Crystal & Space group & Case & Method & Result & measured \\
\hline
aluminium phosphate & C222 & - & r2SCAN meta-GGA & theoretical least direct gap 6.44 eV & - \\
chromium trioxide & Ama2 & - & r²SCAN+U & density 2.82 g/cm³; energy above competing phases 70 meV/atom & density = 2.82 g/cm³ (orthorhombic, X-ray) \\
Ba₃IrC₃N₃ & P-6 & - & r2SCAN meta-GGA & energy of formation -0.57 eV/atom & - \\
NaMgBi & P4/nmm & - & HSEsol & energy of formation -0.51 eV/atom & - \\
Al₂MoTi₃ & P-3m1 & - & DFT (PBE) & energy of formation -0.38 eV/atom & - \\
Ni2CrO5 & I41/amd & - & r²SCAN+U+rVV10 & volume 11.5 Å³/atom & - \\
LaTcO2N & Pnma & - & r2SCAN meta-GGA & volume 12.5 Å³/atom & - \\
HgTl₂GeTe₄ & I-42m & - & r2SCAN meta-GGA & energy of formation -0.25 eV/atom & - \\
ZnKAs & P6₃/mmc & gap: HSE06, wavelength: 800, thickness: 500 & an independent-particle absorption spectrum (r²SCAN+rVV10, shifted to HSE06's gap) & theoretical height of the onset of absorption above the band gap 0.02 eV; spread of the onset of absorption between polarisations 1.58 eV; absorption coefficient at 800 nm 3.85 per μm; limiting solar efficiency of a film 500 nm thick 31.9 % & - \\
N₂H₈I₄ & C2/m & - & r²SCAN+rVV10 & density 3.18 g/cm³; energy above competing phases 31 meV/atom; cohesive energy 2.82 eV/atom & - \\
Tb2PdSi3 & Fmmm & - & DFT (PBE) & density 7.15 g/cm³; energy above competing phases -76 meV/atom; states at Fermi level 0.46 per eV per atom & - \\
BeSiO₃ & Pbcm & - & r2SCAN meta-GGA & density 2.70 g/cm³; energy above competing phases 25 meV/atom; cohesive energy 6.39 eV/atom & - \\
MnNiRb₂Br₆ & P4/mbm & - & r²SCAN+U+rVV10 & volume 28.2 Å³/atom & - \\
V₂K₂Rb₂O₇ & C2/m & - & r2SCAN meta-GGA & volume 18.1 Å³/atom & - \\
sodium bismuthate & Pnna & - & the learned potential PET-MAD, at its own relaxed structure and not DFT's & volume by a learned potential 13.96 Å³ per atom; energy above rivals by a learned potential 8 meV per atom & NaBiO3 (R-3): volume = 14.30 Å³/atom (diffraction) \\
CdBaOTe & P6₃mc & - & HSEsol & theoretical least direct gap 2.50 eV; theoretical band gap with spin-orbit coupling 2.21 eV; density 5.98 g/cm³; energy above competing phases -50 meV/atom & - \\